{"formula": "TaNb2VS10", "sg": "Pm", "xc": "r2SCAN+D3(BJ)+SOC", "E_form [eV/atom]": -0.83}
{"formula": "SrAs2O6", "sg": "P63/mcm", "case": "(10-11) surface, 7.9 Å film", "xc": "MACE-MPA-0 (machine-learned potential)", "specific surface energy [J/m^2]": 0.72}
{"formula": "L12 titanium trialuminide", "sg": "Pm-3m, No. 221", "case": "point defect In(Al), 1 in 24", "xc": "DFT (LDA)", "average DOS within approximately ±0.4 eV of the Fermi level [states/eV per atom]": 0.561}
{"formula": "trigonal InGeTe3", "sg": "P-31m, No. 162", "xc": "vdW-DF-cx", "remark": "doubtful: the gap is so narrow that the bands may be inverted", "electron effective mass m* [m₀]": 0.34}
{"formula": "L12 PtCu3", "case": "point defect Sn(Pt), 1 in 8", "xc": "optB86b-vdW", "average DOS within approximately ±0.4 eV of the Fermi level [states/eV per atom]": 0.300}
{"formula": "La2Cu3AuAs4", "sg": "C222", "case": "Pd substituting for Cu (4-fold site), 1 in 9", "xc": "SG4", "average DOS within approximately ±0.4 eV of the Fermi level [states/eV per atom]": 0.248}
{"formula": "4H-silicon carbide", "case": "point defect Ge(Si) (site 2 of 2), 1 in 16", "xc": "DFT-r2SCAN", "substitutional energy [eV]": 1.40}
{"formula": "Rb2LiAlF6", "sg": "P-3m1", "xc": "DFT-HSE06", "lattice constant a [Å]": 5.955, "lattice parameter c [Å]": 4.953, "volumetric mass density [g/cm³]": 3.480, "mean nearest-neighbour distance [Å]": 2.067, "shortest interatomic distance [Å]": 1.811}
{"formula": "tetragonal K2AgCuF6", "sg": "I4/mmm, No. 139", "case": "neutral point defect He(i), 30-atom cell, from the pure elements", "xc": "DFT-r2SCAN", "E_form [eV]": 0.66}
{"formula": "orthorhombic YNbN2O", "sg": "Pmc21, No. 26", "xc": "r2SCAN+D3(BJ)", "hole effective mass mh* harmonically averaged over directions [m₀]": 0.922}
{"formula": "Ti6GeSi2", "sg": "P-62m", "case": "(10-10) surface, 5.9 Å film", "xc": "DFT-HSE06", "electron work function [eV]": 4.00}
{"formula": "cubic Ti2CrCo", "sg": "Fm-3m, No. 225", "case": "(110) facet, 4.2 Å film", "xc": "MACE-MPA-0 (machine-learned potential)", "specific surface energy [J/m^2]": 1.84}
{"formula": "orthorhombic Cu2SiS3", "sg": "Imm2, No. 44", "case": "(010) facet, 10.8 Å film", "xc": "HISS", "calculated band-gap energy [eV]": 1.81, "expt.": "bulk Cu2SiS3 (Cc): band gap = 2.56 eV (powder)"}
{"formula": "cubic NbW", "sg": "Fd-3m, No. 227", "xc": "PBEsol+DMFT", "largest lasting magnetic moment of any d shell in the paramagnetic regime [μ_B]": 0.062, "max. instantaneous d moment [μ_B]": 1.711, "ratio of the quasiparticle effective mass to the band mass": 1.052}
{"formula": "Sc5Fe", "sg": "C2/m", "xc": "vdW-DF-C09", "average DOS within approximately ±0.2 eV of the Fermi level [states/eV per atom]": 1.256}
{"formula": "monoclinic Li2BiSbTe4", "sg": "P2/m, No. 10", "case": "neutral point defect Sb(Te) (next to 2 Bi, 3 Li and 1 Sb), 32-atom cell, from the pure elements", "xc": "DFT-HSE06", "remark": "doubtful: it includes the strain energy of another functional's geometry", "E_form [eV]": 1.35}
{"formula": "In4GaAsSb4", "sg": "Imm2", "case": "(010) surface, 9.0 Å film", "xc": "BEEF-vdW", "ionization potential (IP) [eV]": 4.74}
{"formula": "triclinic La3NiInSbS6", "sg": "P1, No. 1", "case": "middle pair", "xc": "SOGGA", "remark": "not the ground state", "total spin moment ms of the cell [μ_B]": 4, "largest single-site spin moment (m_max) [μ_B]": 1.110}
{"formula": "hexagonal BaGa", "sg": "P63/mmc, No. 194", "case": "(11-20) facet, 16.8 Å film", "xc": "BEEF-vdW", "electron work function [eV]": 2.88}
{"formula": "monoclinic Ti6V2CN3", "sg": "Cm, No. 8", "case": "point defect Zr(Ti) (site 1 of 6), 1 in 18", "xc": "HISS", "average DOS within approximately ±0.4 eV of the Fermi level [states/eV per atom]": 0.392}
{"formula": "trigonal Pt5S4Se3Te3", "sg": "P3m1, No. 156", "case": "neutral point defect Se(Pt) (site 1 of 5), 45-atom cell, from the pure elements", "xc": "rVV10", "E_form [eV]": 1.46}
{"formula": "tetragonal TiNb2Ga4", "sg": "I4/mmm, No. 139", "xc": "DFT-PBEsol", "average DOS within approximately ±0.4 eV of the Fermi level [states/eV per atom]": 0.412}
{"formula": "B2 VRu", "sg": "Pm-3m", "case": "Mn substituting for V, 25% Mn", "xc": "r2SCAN+rVV10", "remark": "doubtful: the cells may be in different spin or electronic states, so their differences needn't come from the stated change", "average DOS within approximately ±0.4 eV of the Fermi level [states/eV per atom]": 0.810}
{"formula": "Ti2WCu4Al", "sg": "P21/m", "xc": "PET-OMat-S (machine-learned potential)", "V/N [Å^3/atom]": 14.1}
{"formula": "monoclinic BaInTaO5", "sg": "C2/c, No. 15", "case": "(110) facet, 11.0 Å film", "xc": "DFT-r2SCAN", "E_vac − E_CBM [eV]": 2.34}
{"formula": "orthorhombic Ca2Fe2P2CN", "sg": "Imma, No. 74", "xc": "PBEsol+DMFT", "largest lasting magnetic moment of any d shell in the paramagnetic regime [μ_B]": 0.623, "max. instantaneous d moment [μ_B]": 1.803, "ratio of the quasiparticle effective mass to the band mass": 1.859}
{"formula": "α-silicon nitride", "xc": "DFT (LDA)", "remark": "doubtful: it includes the strain energy of another functional's geometry", "E_form [eV/atom]": -1.40, "expt.": "formation enthalpy = -828.7 kJ/mol (powder, 298.15 K, fluorine combustion calorimetry)"}
{"formula": "tetragonal Au5Ag", "sg": "P4/mmm, No. 123", "case": "point defect Pt(Ag), 1 in 4", "xc": "optPBE-vdW", "average DOS within approximately ±0.4 eV of the Fermi level [states/eV per atom]": 0.302}
{"formula": "orthorhombic ZnGaNO", "sg": "Pmc21, No. 26", "case": "(010) facet, 5.6 Å film", "xc": "HSE12s", "remark": "doubtful: it includes the strain energy of another functional's geometry", "specific surface energy [J/m^2]": 1.35}
{"formula": "In4AlP3Sb2", "sg": "I-4m2", "xc": "AM05", "calculated band-gap energy [eV]": 0.33}
{"formula": "La2PdAl6", "sg": "P-3m1", "case": "(10-10) surface, 10.5 Å film", "xc": "TASK", "average DOS within approximately ±0.2 eV of the Fermi level [states/eV per atom]": 0.363}
{"formula": "cubic potassium hexafluorogermanate", "case": "(110) facet, 8.7 Å film", "xc": "WC", "E_vac − E_CBM [eV]": 2.01}